r2SCAN+rVV10 run on cubic Cs2TlAgCl6 finished: volume = 29.1 Å³/atom
r2SCAN meta-GGA run on PdPt2Zn8 intermetallic (Immm) finished: volume = 14.6 Å³/atom
r2SCAN+rVV10 run on C10H7BrN2O2 (P-1) finished: volume = 10.6 Å³/atom [observed: volume 11.11 Å³/atom (153 K, diffraction)]
r2SCAN meta-GGA run on La2Pd3SnGe4 (P-4m2) finished: volume = 20.5 Å³/atom
r2SCAN+U run on BaTm2CoO5 (barium thulium cobalt oxide) (Pnma) finished: volume = 13.3 Å³/atom
r2SCAN meta-GGA run on La5SnSi2 (lanthanum tin silicide) (I4/mcm) finished: volume = 30.4 Å³/atom
r2SCAN meta-GGA run on VMn3Ga2C2 (vanadium manganese gallium carbide) (P3m1) finished: volume = 11.5 Å³/atom
r2SCAN meta-GGA run on Sc2PdAl (P4/mmm) finished: volume = 18.6 Å³/atom
r2SCAN meta-GGA run on La3Pt4Au2 intermetallic (C2/m) finished: volume = 23.2 Å³/atom
r2SCAN+U run on BaLaFe2O6 (barium lanthanum iron oxide) (Fm-3m) finished: volume = 12.2 Å³/atom
r2SCAN meta-GGA run on Ba21Si2O5 (Fd-3m) finished: volume = 42.4 Å³/atom
r2SCAN+rVV10 run on YIn2Bi intermetallic (P4/mmm) finished: volume = 26.2 Å³/atom